Sn4Ir3Ba in P4/mmm, #123 by r2SCAN meta-GGA -> E_f -0.37 eV per atom
GaMn2La2Ge3 in I-4m2, #119 by DFT (PBE) -> V/N 20.7 Å³ per atom
Mn2NiI2 in P-3m1, #164 by r2SCAN+rVV10 -> E_f -0.10 eV per atom
Ru2SrAs2 in I4/mmm, #139 by DFT (PBE) (remark: metallic, and in good metals electrons carry most of the heat) -> electronic thermal conductivity at 300 K from the Wiedemann–Franz law (PBEsol) 20.00 W/mK, mean sound velocity (Debye average) 2.52 km/s, maximum speed of sound in any direction 5.40 km/s, minimum sound velocity over all directions 1.95 km/s, Zac (polycrystalline) 30.9 MRayl, κ_min (Cahill, 300 K) 0.64 W/mK
Re4ZrB4 in P4_2/n, #86 by r2SCAN meta-GGA -> calculated band gap Eg 0.00 eV
BeRbP in P6_3/mmc, #194 by HSE06 hybrid DFT -> calculated band gap Eg 1.55 eV
ZrHf2UN4 in P-6m2, #187 by r2SCAN meta-GGA -> net spin moment 0.30 μB per atom
AuKBr2 in I4/mcm, #140 by r2SCAN+rVV10 -> G-modulus 7 GPa, Young modulus 18 GPa
Ir4Mn2YSi2 in I4/mmm, #139 by r2SCAN meta-GGA -> E_f -0.85 eV per atom
Fe3Al2Si3O12 in Ia-3d by r2SCAN+U -> V/N 9.6 Å³ per atom [observed: volume = 9.51 Å³/atom (diffraction)]
pyrochlore lutetium stannate by HSE06 hybrid DFT -> net spin moment 0.00 μB per atom
orthorhombic antiperovskite Ca3PN by r2SCANh -> calculated minimum direct band gap 2.13 eV, ρ_calc 2.63 g/cm3, formation energy with respect to competing phases -104 meV/atom
CrNiRh in P2/m by r2SCAN meta-GGA -> E_f -0.03 eV per atom
ZrCaSi in P4/nmm, #129 by r2SCAN meta-GGA -> E_f -0.52 eV per atom
Mg2TaN3 in Cc by r2SCAN meta-GGA -> calculated minimum direct band gap 2.02 eV
TaIrB in Pnma by DFT (PBE) -> ρ_calc 16.60 g/cm3, cohesive energy Ec 7.81 eV per atom, DOS at EF 0.42 per eV per atom
SnLi in I4_1/a, #88 by r2SCAN meta-GGA -> ρ_calc 4.53 g/cm3, cohesive energy Ec 2.73 eV per atom, DOS at EF 0.135 per eV per atom
HgPbF8 in P4/mbm, #127 by HSE06 hybrid DFT -> calculated band gap Eg 3.37 eV
InCdBr3 in Cmcm, #63 by r2SCAN+rVV10 -> V/N 29.6 Å³ per atom
hexagonal lanthanum trichloride in P6_3/m, #176 by DD-r2SCANH with spin-orbit coupling -> calculated band gap Eg 7.05 eV [observed: band gap = 7.0 eV]
InHfRh2 in Fm-3m, #225 by r2SCAN meta-GGA -> E_f -0.85 eV per atom
4H-barium manganese trioxide by r2SCAN+U+rVV10 -> calculated band gap Eg 2.26 eV
ThSbS in Pnma, #62 by r2SCAN meta-GGA -> E_f -1.49 eV per atom
beta-BBO (barium metaborate) by r2SCAN meta-GGA -> V/N 13.8 Å³ per atom [observed: volume = 13.87 Å³/atom (298 K, diffraction)]
S6O in P21 by r2SCAN+D4 -> calculated minimum direct band gap 2.52 eV
Fe6GaAs in P4/mmm by DFT (PBE) -> ρ_calc 8.43 g/cm3, formation energy with respect to competing phases 53 meV/atom, cohesive energy Ec 4.45 eV per atom, DOS at EF 0.88 per eV per atom
VMnO3 in R-3, #148 by r2SCAN+rVV10 -> calculated band gap Eg 0.20 eV
Mn2O6Te in P31m, #157 by DFT (PBE) -> V/N 11.5 Å³ per atom
Cs2HfBi2 in Ibam by r2SCAN+rVV10 -> net spin moment 0.00 μB per atom
BaPt3Ge in P4/nmm by r2SCAN meta-GGA -> E_f -0.71 eV per atom
perovskite iron titanium trioxide by r2SCAN+U -> incompressibility 214 GPa [observed: FeTiO3 (ilmenite, R-3): bulk modulus = 170 GPa (298 K)]
IrEuGe2 in Cmcm, #63 by r2SCAN meta-GGA -> largest atom-resolved magnetic moment 6.74 Bohr magnetons, magnetisation μ0M 0.00 T, magnitude of the spin polarisation of the Fermi-level density of states 0.0 %, ferromagnetic stabilization energy relative to the lowest competing magnetic order -1 meV per magnetic atom